ordered Hf$_{0.5}$Ti$_{0.5}$V$_{5}$ [C2/m] / PET-OMAD-S (machine-learned potential) (remark: doubtful: the cell and its end members may not have kept one structure) / enthalpy of mixing ΔH$_{mix}$ from the Cmmm end members TiV$_{5}$ and HfV$_{5}$: 3.133 meV atom⁻¹
Bi$_{3}$IrO$_{7}$ [Cmcm], S$_{O}$ center (site 2 of 4), 1 in 28 / BEEF-vdW / electronic DOS in a window of about ±0.4 eV centered on the Fermi energy: 0.382 states/eV per atom
TiCr$_{2}$O$_{4}$ [Fddd] / HSE06 / theoretical widest DOS gap near the Fermi level E$_{F}$: 2.939 eV / theoretical highest occupied to lowest unoccupied eigenvalue gap: 2.939 eV / largest on-site spin moment: 3.169 μB
ThCl$_{4}$ (thorium tetrachloride) [I4$_{1}$/a] / PBEsol / volume: 26.5 Å³ per atom; vs observed: ThCl4 (I41/amd): volume 26.98 Å³/atom (diffraction)
K3BAs2 [C2/c], (110) surface, 6.3 Å film / r2SCAN+D3(BJ)-ATM+SOC / EA: 1.43 eV
SnGe$_{4}$SiN$_{8}$ [I$\bar{4}$], neutral V$_{Ge}$ center, 28-atom cell / PBEsol+SOC / theoretical highest occupied to lowest unoccupied eigenvalue gap: 0.000 eV
Ru2PtGa3 [P4/mmm], (101) surface, 8.6 Å film / PBEsol / surface energy per unit area: 2.22 J/m2
InPO$_{4}$ (indium phosphate) [I$\bar{4}$] / r2SCAN / theoretical E$_{g}$: 4.07 eV; vs observed: InPO4 (Cmcm): band gap 3.8 eV